- ScCaCs2Br6 (space group R3m): r2SCAN+rVV10 ρ_calc 4.03 g cm⁻³, formation energy ΔE_cp relative to the most competing phases 10 meV per atom, crystal binding energy relative to isolated atoms 3.78 eV/atom
- Pt2YB (space group P6_222), ISPIN = 1: GGA-PBE cell volume per atom 16.5 Å^3/atom
- lithium indium diselenide (space group Ibam): r2SCAN+rVV10 ρ_calc 4.81 g cm⁻³, formation energy ΔE_cp relative to the most competing phases 110 meV per atom, crystal binding energy relative to isolated atoms 3.33 eV/atom [lab value: LiInSe2 (orthorhombic, Pna21): density 4.47 g/cm³]
- AlNaK2H5 (space group C2/m): r²SCAN cell volume per atom 14.8 Å^3/atom
- Nb2Zr3N6 (space group C2/m): r²SCAN ρ_calc 6.80 g cm⁻³, formation energy ΔE_cp relative to the most competing phases 84 meV per atom, crystal binding energy relative to isolated atoms 6.89 eV/atom, total density of states (TDOS) at E_F 0.32 per eV per atom
- Zn5Au8Pd2Zr5 (space group I4/mmm): GGA-PBE net magnetization 0.00 Bohr magnetons per atom
- barium thorate (space group R-3c): r²SCAN cell volume per atom 18.4 Å^3/atom [lab value: BaThO3 (Pm-3m): volume 17.98 Å³/atom (diffraction)]
- B33 ZrNi (space group Cmcm), (010) surface, no spin: r²SCAN γ_surf 1.65 J/m^2
- BaRhO3 (space group P63/mmc): GGA-PBE largest site-resolved magnetic moment 0.09 Bohr magnetons, J_s 0.00 T, magnitude of the spin polarisation of the Fermi-level density of states 0.0 %, magnetic energy difference ΔE = E_other − E_FM (lowest-energy other order) -2.9 meV per magnetic atom
- HfTa3VC5 (space group Cm): r²SCAN net magnetization 0.00 Bohr magnetons per atom
- SnNi3 (space group Pmmn): r²SCAN enthalpy of formation -0.12 eV/atom [lab value: SnNi3 (P63/mmc): formation enthalpy -97.3 kJ/mol (298 K)]
- ReCoO4Br (space group R3m): r²SCAN (remark: the magnetic order is undecided) largest site-resolved magnetic moment 2.42 Bohr magnetons, J_s 0.00 T, magnetic energy difference ΔE = E_other − E_FM (lowest-energy other order) 0.0 meV per magnetic atom
- lithium chloride (space group P6_3/mmc): GGA-PBE net magnetization 0.00 Bohr magnetons per atom
- CdPbF4 (space group I4_1/amd): r²SCAN enthalpy of formation -2.51 eV/atom
- Bi2CdMg2 (space group P3m1): r²SCAN net magnetization 0.00 Bohr magnetons per atom
- In4Pd5Th2 (space group R3m): r²SCAN enthalpy of formation -0.71 eV/atom